According to r2SCAN+U, VTiLiO$_{4}$ (space group Imma, no. 74) has a largest local moment of 1.49 μB, a saturation magnetization of 0.00 T and a lowest energy among non-FM spin configurations, referenced to FM of -8 meV per magnetic atom. According to r2SCAN+U+rVV10, Mn$_{2}$Se$_{2}$O$_{7}$ (space group R3, no. 146) has a largest local moment of 4.16 μB, a saturation magnetization of 0.00 T and a lowest energy among non-FM spin configurations, referenced to FM of -70 meV per magnetic atom. At the r2SCAN level, U$_{2}$Si (space group Cmcm, no. 63) shows a largest local moment of 1.31 μB, a saturation magnetization of 0.02 T and a modulus of the electron spin polarization P(E$_{F}$) of 24 %. According to r2SCAN+rVV10, CrGaSe$_{3}$ (space group P$\bar{3}$m1, no. 164) (remark: the magnetic order is undecided) has a largest local moment of 2.95 μB, a saturation magnetization of 0.31 T and a lowest energy among non-FM spin configurations, referenced to FM of 0.0 meV per magnetic atom. According to r2SCAN+U, RhFeO$_{3}$ (space group R3c, no. 161) has a largest local moment of 3.88 μB, a saturation magnetization of 0.00 T and a lowest energy among non-FM spin configurations, referenced to FM of -123 meV per magnetic atom. At the r2SCAN level, Gd2ThSi6 (space group P6/mmm) shows a largest local moment of 7.11 μB, a saturation magnetization of 0.00 T, a modulus of the electron spin polarization P(E$_{F}$) of 0.0 % and a lowest energy among non-FM spin configurations, referenced to FM of -33 meV per magnetic atom. At the r2SCAN+U level, FeSr$_{2}$O$_{4}$ (space group C2/m, no. 12) shows a largest local moment of 3.66 μB, a saturation magnetization of 0.00 T and a lowest energy among non-FM spin configurations, referenced to FM of -16 meV per magnetic atom. As measured, FeSr2O4 (I4/mmm) has an ordered moment of 3.5 μB (for Fe, the largest in a cycloid that falls to 1.9 μB, at 1.8 K, by neutron diffraction, on a powder). At the r2SCAN+U level, MnRb$_{2}$F$_{5}$ (space group P4/mmm, no. 123) shows a largest local moment of 3.29 μB, a saturation magnetization of 0.00 T and a lowest energy among non-FM spin configurations, referenced to FM of -44 meV per magnetic atom. In experiments on it, the ordered moment is 3.3 μB (for Mn, neutron powder diffraction). At the r2SCAN level, V$_{2}$EuRbO$_{7}$ (space group R3, no. 146) shows a largest local moment of 5.92 μB, a saturation magnetization of 0.34 T and a lowest energy among non-FM spin configurations, referenced to FM of 3 meV per magnetic atom. According to r2SCAN+rVV10, Sr2Mn2SbAs3 (space group Pmn21) has a largest local moment of 3.93 μB, a saturation magnetization of 0.00 T, a modulus of the electron spin polarization P(E$_{F}$) of 0.0 % and a lowest energy among non-FM spin configurations, referenced to FM of -446 meV per magnetic atom. At the r2SCAN+U level, NiCs$_{2}$F$_{4}$ (space group P4/mmm, no. 123) shows a largest local moment of 1.74 μB, a saturation magnetization of 0.00 T and a lowest energy among non-FM spin configurations, referenced to FM of -42 meV per magnetic atom. At the r2SCANh level, PaTh$_{3}$O$_{8}$ (space group Cmmm, no. 65) shows a largest local moment of 0.78 μB and a saturation magnetization of 0.00 T. At the r2SCAN+rVV10 level, GdPb$_{2}$NaTe$_{4}$ (space group I4/mmm, no. 139) shows a largest local moment of 7.04 μB, a saturation magnetization of 0.00 T and a lowest energy among non-FM spin configurations, referenced to FM of -5 meV per magnetic atom. At the r2SCAN level, LiGd2RuO6 (space group P21/c) shows a largest local moment of 6.85 μB, a saturation magnetization of 0.00 T and a lowest energy among non-FM spin configurations, referenced to FM of -14 meV per magnetic atom. At the r2SCAN level, CuCsF$_{5}$ (space group C2/m, no. 12) shows a largest local moment of 0.48 μB, a saturation magnetization of 0.00 T and a lowest energy among non-FM spin configurations, referenced to FM of -6 meV per magnetic atom. At the r2SCAN+D4 level, Nb$_{2}$LiTe$_{4}$ (space group P$\bar{3}$m1, no. 164) shows a largest local moment of 0.20 μB, a saturation magnetization of 0.00 T, a modulus of the electron spin polarization P(E$_{F}$) of 0.0 % and a lowest energy among non-FM spin configurations, referenced to FM of -0.8 meV per magnetic atom. At the r2SCAN level, V$_{2}$Mg$_{3}$O$_{5}$ (space group C2/m, no. 12) shows a largest local moment of 2.12 μB, a saturation magnetization of 0.00 T and a lowest energy among non-FM spin configurations, referenced to FM of -299.7 meV per magnetic atom. At the r2SCAN+U level, CrBaSi$_{2}$O$_{6}$ (space group I4/mmm, no. 139) shows a largest local moment of 2.88 μB, a saturation magnetization of 0.00 T and a lowest energy among non-FM spin configurations, referenced to FM of -187 meV per magnetic atom. At the r2SCAN level, Co$_{7}$Mo$_{6}$ (space group R$\bar{3}$m, no. 166) (remark: the magnetic order is undecided) shows a largest local moment of 1.91 μB, a saturation magnetization of 0.81 T, a modulus of the electron spin polarization P(E$_{F}$) of 13 % and a lowest energy among non-FM spin configurations, referenced to FM of 3 meV per magnetic atom. According to PBE, MnLiAs (space group P4/nmm, no. 129) has a largest local moment of 3.54 μB, a saturation magnetization of 0.00 T and a lowest energy among non-FM spin configurations, referenced to FM of -468.1 meV per magnetic atom. Measurements on MnLiAs (P4/nmm) find an ordered moment of 3.72 μB (for Mn, at 1.6 K, by neutron diffraction, on a powder). According to r2SCAN+U, Cr$_{3}$LiCs$_{2}$F$_{10}$ (space group P$\bar{1}$, no. 2) (remark: the magnetic order is undecided) has a largest local moment of 3.08 μB, a saturation magnetization of 0.51 T and a lowest energy among non-FM spin configurations, referenced to FM of 0.1 meV per magnetic atom. According to r2SCAN+U, Fe2O(PO4) (space group C2/c) has a largest local moment of 3.93 μB, a saturation magnetization of 0.00 T and a lowest energy among non-FM spin configurations, referenced to FM of -57 meV per magnetic atom. When Fe2O(PO4) (Pnma) is measured, the ordered moment is 4.22 μB (for Fe, the larger of two iron sites, at 12.1 K). At the HSE06 level, CoNa₂O₃ (space group #12) shows a largest local moment of 0.98 μB, a saturation magnetization of 0.00 T and a lowest energy among non-FM spin configurations, referenced to FM of -10 meV per magnetic atom. At the r2SCAN+rVV10 level, TiTa3S8 (space group R3m) (remark: the magnetic order is undecided) shows a largest local moment of 0.28 μB, a saturation magnetization of 0.05 T, a modulus of the electron spin polarization P(E$_{F}$) of 50 % and a lowest energy among non-FM spin configurations, referenced to FM of 1 meV per magnetic atom.